| Compound | Space group | Case | Functional | Remark | Result | measured |
|---|---|---|---|---|---|---|
| NbSiC$_{2}$ | R3m | - | PBE | - | lattice constant a 3.207 Å; c-axis lattice parameter 16.71 Å; D$_{calc}$ 4.855 g/cm³; mean nearest-neighbour distance 1.967 Å; minimum first-shell coordination distance d$_{min}$ of C 1.928 Å; first-shell C bond distance (max.) 2.056 Å | - |
| Ge3C2 | Imm2 | at 8 GPa | r²SCAN+rVV10 | - | electronic density of states near the Fermi level (within about 0.2 eV) 0.124 states/eV per atom | - |
| MoNbSe$_{3}$Te | P3m1 | (0001)-plane biaxial strain: +2% | rev-vdW-DF2 | - | electronic density of states near the Fermi level (within about 0.2 eV) 0.570 states/eV per atom; E$_{strain}$ 8.894 meV per atom; half-trace of the in-plane stress tensor (compression negative) 3.302 GPa | - |
| Ag2Cu3InSn2 | Pm | +1% biaxial strain in the (100) plane | PBE | - | electronic density of states near the Fermi level (within about 0.2 eV) 0.352 states/eV per atom; E$_{strain}$ 0.918 meV per atom; half-trace of the in-plane stress tensor (compression negative) 0.880 GPa | - |
| CuAu-I Ga$_{0.5}$Al$_{0.5}$As | - | - | PBE0 | - | calculated E$_{gap}$ 2.5 eV | - |
| ordered Mg$_{0.1}$Cd$_{0.1}$Hg$_{0.8}$Se | P3m1 | - | PBEsol | - | cell volume per atom 29 Å³/atom | - |
| Ga$_{2}$S$_{3}$ | P6$_{1}$ | under 2 GPa pressure | LDA | - | lattice constant a 6.269 Å; c-axis lattice parameter 17.16 Å; D$_{calc}$ 4.020 g/cm³; mean nearest-neighbour distance 2.240 Å; average distance from the Ga site to its first coordination shell 2.328 Å | Ga2S3 (Cc) at ambient pressure: density 3.7 g/cm³; Ga2S3 (P61) at ambient pressure: a = 6.385, c = 18.04 Å (diffraction structure determination) |
| Ti$_{3}$S$_{4}$Te$_{2}$ | P$\bar{3}$m1 | - | LDA | doubtful: it includes the strain energy of another functional's geometry | ΔE$_{f}$ -1.2 eV atom⁻¹ | - |
| ordered Hf$_{0.5}$Zr$_{0.5}$FeAl | P$\bar{6}$2m | - | PBE | - | electronic density of states near the Fermi level (within about 0.4 eV) 0.839 states/eV per atom; maximum spin magnetic moment on a single atom 0.689 Bohr magnetons | - |
| ordered Cd$_{0.5}$Hg$_{0.5}$S$_{0.5}$Se$_{0.5}$ | R3m | under 4 GPa pressure | PET-MAD-S 1.6 (machine-learned potential) | - | min. optical phonon freq. at Γ (imag. as negative) 10.22 cm⁻¹ | - |
| Ga$_{2}$La | P6/mmm | - | MACE-MPA-0 (machine-learned potential) | - | min. optical phonon freq. at Γ (imag. as negative) 40.80 cm⁻¹ | - |
| Si$_{5}$C$_{3}$Ge$_{2}$ | I$\bar{4}$m2 | under 1.5 GPa pressure | PBE | doubtful: the k-mesh, or the interpolation on it, may be too coarse | electronic density of states near the Fermi level (within about 0.2 eV) 0.161 states/eV per atom | - |
| AlHf$_{5}$SiC$_{3}$ | R3m | (0001)-plane biaxial strain: +1% | SevenNet-0 (machine-learned potential) | - | E$_{strain}$ 2.260 meV per atom; half-trace of the in-plane stress tensor (compression negative) 2.313 GPa | - |
| 4H-ZnS | P6$_{3}$mc | (0001)-plane biaxial strain: -1.5% | PBE | - | cell volume per atom 20 Å³/atom | unstrained ZnS (4-layer polytype, P63mc): volume 19.81 Å³/atom (diffraction) |
| Ta$_{2}$O$_{5}$ | Pmmn | (001)-plane biaxial strain: -2.4% | PBEsol | - | first-shell Ta bond distance (max.) 2.152 Å; strain along the (001) plane normal 1.641 % | - |
| Bi$_{2}$In$_{2}$Pd$_{3}$Co$_{3}$ | Pmm2 | (010)-plane biaxial strain: +2% | PET-OMat-S (machine-learned potential) | - | cell volume per atom 19 Å³/atom | - |
| ordered Ga$_{0.5}$Al$_{0.5}$P | R3m | under +3.6% shear between [0001] and [1$\bar{1}$00] | PBEsol | - | hole effective mass m$_{h}$* harmonically averaged over directions 0.275 m0; E$_{strain}$ 3.203 meV per atom; shear stress component 1.373 GPa | - |
| ordered Hg$_{0.2}$Zn$_{0.8}$S | R3m | uniaxial [1$\bar{1}$00] strain of +0.5% | PBEsol | - | c-axis lattice parameter 47.61 Å; D$_{calc}$ 5.064 g/cm³; mean nearest-neighbour distance 2.336 Å; minimum first-shell coordination distance d$_{min}$ of Zn 2.305 Å; first-shell Zn bond distance (max.) 2.348 Å; ⟨ε$_{⊥}$⟩ -0.155 % | - |
| ordered PbS$_{0.5}$Se$_{0.5}$ | P3m1 | - | PBEsol | - | electron effective mass 0.28 m0 | - |
| ordered Zr$_{2}$Ta$_{0.5}$Nb$_{0.5}$MoN$_{4}$ | Fmm2 | (001)-plane biaxial strain: +1% | PBE | - | calculated E$_{gap}$ 0.0 eV | - |
| NbHf | R$\bar{3}$m | - | PW91 | doubtful: it includes the strain energy of another functional's geometry | ΔE$_{f}$ 0.2 eV atom⁻¹ | - |
| Ni$_{2}$Si | P$\bar{6}$2m | - | MACE-MPA-0 (machine-learned potential) | - | cell volume per atom 11 Å³/atom | Ni2Si (P63/mmc): volume 10.51 Å³/atom (diffraction) |
| PbAlLa$_{6}$ | P4/mmm | - | PBEsol | - | electronic density of states near the Fermi level (within about 0.2 eV) 1.384 states/eV per atom | - |
| NiCoHfY | Pmc2$_{1}$ | uniaxial [100] strain of +1.6% | SCAN | - | electronic density of states near the Fermi level (within about 0.2 eV) 0.709 states/eV per atom | - |